Simulation summary

formula  symmetry  system  theory  remark  result  measured
(010) Al3NPSb surface  Cm  5.4 Å thick layer  DFT-PBEsol  -  IP 5.05 eV  -
(100) AgAuCu2Sn2 surface  I4mm  4.2 Å thick layer  DFT-PBE  doubtful  electronic DOS in a window of about ±0.2 eV centered on the Fermi energy 0.460 states/eV per atom  -
Ti3VO8  Cm  -  DFT-PBE  -  vt (polycrystal) 3.942 km/s; ΘD (elastic) 576.1 K  -
(11-20) AlGa2P3 surface  P3m1  3.8 Å thick layer  WC  -  electron affinity χ 3.65 eV  -
(010) monoclinic zirconia surface  P2_1/c  10.4 Å thick layer  DFT-PBE  -  calculated band gap Eg 1.96 eV  bulk ZrO2 (P21/c): band gap 5.5 eV
(010) β-platinum(II) iodide surface  -  17.0 Å thick layer  DFT-PBEsol  -  electron affinity χ 5.02 eV  -
(100) Al2Mg surface  Cmcm  4.2 Å thick layer  DFT-PBE  -  surface energy σ 0.84 J/m²  -
ordered Hf0.5Ti0.5O2  P2/c  -  mBJ  -  calculated band gap Eg 3.89 eV  Hf0.5Ti0.5O2 (orthorhombic, Pbcn): optical gap 3.42 eV (film, as deposited, indirect allowed transition, XPS Hf:Ti 0.48:0.52, optical absorption)
ordered W0.5Mo0.5S2  Cm  atomically thin sheet, layer count 2  PBE+D3(BJ)  doubtful  CBM effective mass 0.78 m_0  -
NbO10Ta2V  Pm  -  DFT-PBEsol  -  TaNbO5–TaVO5 mixing energy (P2/m endmembers as reference) 1.140 meV per atom; highest Γ-point phonon frequency of the simulation cell 1010 cm-1  -
NaAgClBr  R3m  (11-20) surface, 6.1 Å film  DFT (LDA)  -  calculated band gap Eg 2.57 eV  -
AlCu3In2O6  C2/m  -  MACE-MPA-0 (machine-learned potential)  without LO-TO splitting  maximum zone-center phonon frequency (no LO-TO splitting) 680 cm-1  -
WMo  Cmmm  (010) surface, 11.2 Å film  MACE-MPA-0 (machine-learned potential)  -  surface energy σ 3.04 J/m²  -
PtS3SeTa  -  atomically thin sheet  revPBE  doubtful  vacuum work function 4.80 eV  -
CoFe2Ni  P4/mmm  -  DFT (LDA)  -  electronic DOS in a window of about ±0.2 eV centered on the Fermi energy 1.234 states/eV per atom; near-EF spin polarization -69.13 %; maximum local spin moment 2.506 μ_B  -
(010) GePb3Sn2 surface  Imm2  13.9 Å thick layer  PBE+D3(BJ)  -  vacuum work function 4.22 eV  -